First-principles data

chalcopyrite CuBSe2 (I-42d), Cl substituting for Se, 1 in 16 | rMS-RPBEl (remark: doubtful) | computed largest energy gap near the Fermi level 0.646 eV
columbite-type tin dioxide | HISS | computed largest energy gap near the Fermi level 4.653 eV | computed energy separation between the highest filled and lowest empty states 4.653 eV; vs observed: SnO2 (Pbcn): band gap 3.74 eV (film, optical transmission)
monoclinic Ag₂ZnSiO₄ (Pc, no. 7), magnesium substituting for silicon, 1 in 4 | PBEsol+D3 | computed largest energy gap near the Fermi level 0.576 eV | computed energy separation between the highest filled and lowest empty states 0.000 eV
rhombohedral Pb₂CdSnTe₄ (R3m, no. 160), neutral cadmium on the tellurium site (next to 3 Cd and 3 Pb), 32-atom cell | HSE06 | computed largest energy gap near the Fermi level 0.351 eV | computed energy separation between the highest filled and lowest empty states 0.000 eV
ZnTe (F-43m), Sc substituting for Zn, 1 in 16 | PBEsol (remark: doubtful: the moment doesn't fit the electron count, so bands are partly filled on this k-mesh) | computed largest energy gap near the Fermi level 1.343 eV | computed energy separation between the highest filled and lowest empty states 0.000 eV; vs observed: undoped ZnTe (cubic, F-43m): band gap 2.26 eV (300 K)
In4Al4P7As (P2) | DD-r2SCANH | computed largest energy gap near the Fermi level 2.256 eV | computed energy separation between the highest filled and lowest empty states 2.256 eV
spinel magnesium orthogermanate | BEEF-vdW | computed largest energy gap near the Fermi level 3.570 eV | computed energy separation between the highest filled and lowest empty states 3.570 eV; vs observed: Mg2GeO4 (spinel, Fd-3m): optical gap 5.1 eV (film, spectroscopic ellipsometry)
orthorhombic HfGeSi₂O₈ (Immm, no. 71) | DD-RSH-CAM | computed largest energy gap near the Fermi level 6.185 eV | computed energy separation between the highest filled and lowest empty states 6.185 eV
Bi₂Sb₂Se₃Te₃, arsenic substituting for selenium (3-fold site) in a sheet, 1 in 6 | LAK | computed largest energy gap near the Fermi level 0.704 eV | computed energy separation between the highest filled and lowest empty states 0.000 eV
tetragonal Sr₂OTe (P4/nmm, no. 129) | r2SCAN | computed largest energy gap near the Fermi level 2.396 eV | computed energy separation between the highest filled and lowest empty states 2.396 eV
trigonal Mn₂FeC₆N₆ (P3̄1m, no. 162) | HSE06 | computed largest energy gap near the Fermi level 4.583 eV | computed energy separation between the highest filled and lowest empty states 4.583 eV | largest local spin magnetic moment μ_spin 4.391 μB
ZnSe (zinc selenide), niobium substituting for zinc, 1 in 16 | r2SCAN+D3(BJ) | computed largest energy gap near the Fermi level 1.149 eV | computed energy separation between the highest filled and lowest empty states 0.000 eV; vs observed: ZnSe (F-43m): band gap 2.7 eV (p-type)